Simulation summary

| formula | symmetry | case | method | remark | result | experimental value |
|---|---|---|---|---|---|---|
| cubic Fe3Sn | Fm-3m | - | LAK | doubtful: it includes the strain energy of another functional's geometry | formation energy per atom 0.34 eV atom⁻¹ | - |
| rhombohedral Al2PSb | R3m | uniaxially strained by -3% along [0001] | PBE | - | average electron effective mass 0.16 m_0 | - |
| Hf2W3N5 | I4/mmm | - | rSCAN | doubtful | near-Fermi-level density of states (DOS, window half-width ≈ 0.2 eV) 0.381 states/eV per atom | - |
| Ge3Si3N8 | C2 | +1% biaxial strain in the (010) plane | PBEsol | - | mean atomic volume 10.5 Å³ per atom | - |
| MgZn2Te3 | P-4m2 | +6.75% shear strain between [100] and [001] | HSE06@PBE | - | calculated band-gap energy 2.17 eV | - |
| rhombohedral InGa5N6 | R3 | +0.8% equibiaxial strain in (11-20) | PBE | - | out-of-plane strain normal to (11-20) -0.498 % | - |
| wurtzite zinc telluride | - | +0.5% equibiaxial strain in (0001) | PBE | - | mean atomic volume 29.7 Å³ per atom | unstrained ZnTe (P63mc): volume = 27.59 Å³/atom (diffraction) |
| TiTaC2 | Fd-3m | - | PBEsol | - | formation energy per atom -0.84 eV atom⁻¹ | - |